Simulation summary

- tetragonal Na3PS4: r2SCAN meta-GGA calculated lowest direct bandgap 2.68 eV [measured: band gap 4.05 eV (powder, UV-vis diffuse reflectance)]
- Ba2ScSbO6 in Fm-3m, #225: HSE06 hybrid DFT calculated lowest direct bandgap 5.40 eV [measured: band gap 4.2 eV (powder, diffuse reflectance)]
- CsLiCdTe2 in I-4m2: HSE06 hybrid DFT calculated lowest direct bandgap 2.42 eV
- BaSr2S4 in Immm, #71: HSE06 hybrid DFT calculated lowest direct bandgap 3.09 eV
- Li2BaHfSi2O8 in P-3, #147: HSE06 hybrid DFT calculated lowest direct bandgap 6.85 eV, calculated density 5.21 g/cm^3, energy relative to the most stable decomposition products 6 meV/atom
- Mn4OF6 in P42/nmc, #137: r²SCAN+U calculated lowest direct bandgap 2.95 eV
- CoAlBO4 in I-4, #82: r²SCAN+U calculated lowest direct bandgap 4.07 eV
- Ni2In-type CaH2: HSE06 hybrid DFT calculated lowest direct bandgap 3.42 eV
- BaMg2Te3 in Cmcm, #63: HSE06 hybrid DFT calculated lowest direct bandgap 2.29 eV
- CsTlO2 in P63/mmc: HSE06+D3 calculated lowest direct bandgap 2.49 eV, calculated density 8.83 g/cm^3, energy relative to the most stable decomposition products -10 meV/atom
- BaFe2AsTe2 in Cmcm: r²SCAN+rVV10 calculated lowest direct bandgap 0.62 eV
- Rb2LiCuCl4 in Fddd, #70: DFT (PBE) calculated lowest direct bandgap 2.37 eV
- brucite-type Fe(OH)2: r2SCAN meta-GGA calculated lowest direct bandgap 1.23 eV
- MnF4 in Fdd2: r²SCAN+rVV10 calculated lowest direct bandgap 1.68 eV
- ReTeS in F-43m, #216: HSE06 hybrid DFT calculated lowest direct bandgap 1.16 eV
- ZnV2O6 in I4/mmm, #139: r2SCAN meta-GGA calculated lowest direct bandgap 3.10 eV [measured: ZnV2O6 (C2/m): smallest direct gap 2.6 eV (powder, diffuse reflectance)]
- Y2SeS2 in Pnma, #62: HSE06 hybrid DFT calculated lowest direct bandgap 1.34 eV
- KNa3O2 in R-3m, #166: r²SCAN+rVV10 calculated lowest direct bandgap 1.86 eV
- Ca2BN2Cl in Pnma: r2SCAN meta-GGA calculated lowest direct bandgap 3.93 eV [measured: band gap 3.99 eV (powder, diffuse reflectance)]
- KNaSr3Sn2 in R3m: HSE06 hybrid DFT calculated lowest direct bandgap 0.96 eV
- Lu2WO6 in Aea2, #41: HSE06 hybrid DFT calculated lowest direct bandgap 4.11 eV, calculated density 9.14 g/cm^3, energy relative to the most stable decomposition products 56 meV/atom
- LiCoO2 in I41/amd, no spin: r²SCAN+U calculated lowest direct bandgap 1.46 eV
- Cu2WS4 in I-42m, #121: HSE06 hybrid DFT calculated lowest direct bandgap 2.86 eV, calculated density 4.20 g/cm^3, energy relative to the most stable decomposition products 11 meV/atom
- Ca3Mn2P2F4 in I4/mmm, #139: r2SCAN meta-GGA calculated lowest direct bandgap 1.20 eV
- Ag4Fe3O7 in R-3, #148: r²SCAN+U calculated lowest direct bandgap 0.62 eV
- MgIn2O4 in Imma, #74: r2SCAN meta-GGA calculated lowest direct bandgap 2.01 eV
- Be(H2PO2)2 in I-42d, #122: HSE06 hybrid DFT calculated lowest direct bandgap 7.16 eV
- BiTh2ON in P42/mmc, #131: r²SCANh calculated lowest direct bandgap 1.05 eV, calculated density 10.79 g/cm^3, energy relative to the most stable decomposition products -72 meV/atom
- KCuHfS3 in Cmcm, #63: HSE06 hybrid DFT calculated lowest direct bandgap 1.68 eV [measured: band gap 1.7 eV (powder, diffuse reflectance)]
- BaCS3 in Pnma, #62: HSE06 hybrid DFT calculated lowest direct bandgap 1.97 eV
- KLiMg2Bi2 in P-3m1, #164: HSE06 hybrid DFT calculated lowest direct bandgap 1.18 eV
- Cs2SbF5 in I4mm, #107: HSE06 hybrid DFT calculated lowest direct bandgap 6.00 eV, calculated density 3.99 g/cm^3, energy relative to the most stable decomposition products 34 meV/atom